First-principles data

We ran PBEsol on Au3In [I4/mmm] and found that its volume is 18 Å³/atom. Experiment gives Au3In (Pmmn) a volume of 17.98 Å³/atom (diffraction).
When HfZrI4Cl2 [C2] (+1% biaxial strain in the (001) plane) is calculated with optB88-vdW, the volume is 34 Å³/atom.
We ran PBEsol on PdAg3Au3In5 [P3m1] and found that its volume is 21 Å³/atom.
We ran HSE06 on Au4AlGa [Pmc21] and found that its volume is 17 Å³/atom.
When CaLaAl4 [F-43m] is calculated with LDA, the volume is 21 Å³/atom.
We ran MACE-MPA-0 (machine-learned potential) on TiTaFeCo [F-43m] and found that its volume is 14 Å³/atom.
When Au2ZnGa3 [P-4m2] is calculated with PET-OMAD-S (machine-learned potential), the volume is 18 Å³/atom.
We ran PET-OMat-S (machine-learned potential) on Cr3Al4In4 [Cm] (remark: not the ground state; doubtful: it relaxed to a cell whose proportions differ from the given one's by over 8%) and found that its volume is 17 Å³/atom.
We ran PBEsol on Sr4N2FBr [R-3m] and found that its volume is 21 Å³/atom.
We ran r2SCAN+rVV10 on CsRbNiC2 [P-6m2] and found that its volume is 25 Å³/atom.
When Hf2N [P4_2/mnm] is calculated with PBEsol, the volume is 15 Å³/atom.
We ran rVV10 on C20H10N2 [P-1] (at 6 GPa) (remark: doubtful: the cell isn't fully relaxed) and found that its volume is 8 Å³/atom. When C20H10N2 (P-1) at ambient pressure is measured, the volume is 10.24 Å³/atom (100 K, diffraction).
We ran PBEsol on SrGa2 [P6/mmm] and found that its volume is 25 Å³/atom.
We ran r2SCAN+D3(BJ) on CO2 [R-3m] (at 1.5 GPa) and found that its volume is 12 Å³/atom. In the lab, CO2 (Pa-3) at ambient pressure shows a volume of 14.82 Å³/atom (150 K, diffraction).
We ran MACE-MPA-0 (machine-learned potential) on Mn2Fe5Pd [Imm2] (remark: not the ground state) and found that its volume is 12 Å³/atom.
When AsSeF [P2_1] is calculated with HSE06+D3(BJ), the volume is 20 Å³/atom.
When CaHfN2 [R-3m] (R-3m order) is calculated with r2SCAN, the volume is 13 Å³/atom.
We ran GFN1-xTB (tight binding) on Ag7Cu [Pmmm] and found that its volume is 18 Å³/atom.
We ran PBEsol on Pt5Sn2 [P4/mmm] (+2% uniaxial strain along [110]) and found that its volume is 17 Å³/atom.
When HfZrV4 [Cm] is calculated with PET-OMAD-S (machine-learned potential), the volume is 16 Å³/atom.
When SrRu2GeAs [Fmm2] (I4mm order) is calculated with PBEsol (remark: doubtful: it relaxed to a cell whose proportions differ from the given one's by over 8%), the volume is 19 Å³/atom.
When Zr2PtPdGa2 [P-6m2] is calculated with r2SCAN, the volume is 17 Å³/atom.
When Ru2RhAgAl6 [Amm2] is calculated with HISS, the volume is 14 Å³/atom.
We ran EAM (force field) on TaW4Mo4 [I4/mmm] and found that its volume is 16 Å³/atom.
When SnMoSe4 [Cm] (at 2 GPa) is calculated with r2SCAN+rVV10, the volume is 22 Å³/atom.
We ran PBEsol on HfZr2GeO8 [I4/mmm] and found that its volume is 10 Å³/atom.
When CsCl-type PdAl (-1% uniaxial strain along [111]) is calculated with HSE06, the volume is 14 Å³/atom.
We ran HSE06+D3 on GeH3BCl5NSi [P2_1/m] and found that its volume is 21 Å³/atom.
When Cu4Si [I4/m] (-1% uniaxial strain along [110]) is calculated with HSE06, the volume is 12 Å³/atom.
When VO2 [Cmcm] (+2.25% biaxial strain in the (001) plane) is calculated with PBEsol, the volume is 12 Å³/atom. Experimentally, unstrained VO2 (P21/c) has a volume of 9.79 Å³/atom (diffraction).
We ran r2SCAN on Hf6GaN [R-3] and found that its volume is 19 Å³/atom.
We ran non-SCC DFTB (tight binding) on moganite (SiO2) (+0.8% biaxial strain in the (010) plane) and found that its volume is 13 Å³/atom. Experimentally, unstrained SiO2 (C2/c) has a volume of 12.67 Å³/atom (298 K, diffraction).